Simulation summary

formula; symmetry; experiment; functional; normalized volume derivative of the magnetic moment, (V/M)(dM/dV); K [GPa]
PtFe; Cm; PtFe (P4/mmm): bulk modulus = 208.1 GPa (293 K, electromagnetic acoustic resonance); r2SCAN meta-GGA; 0.53; 187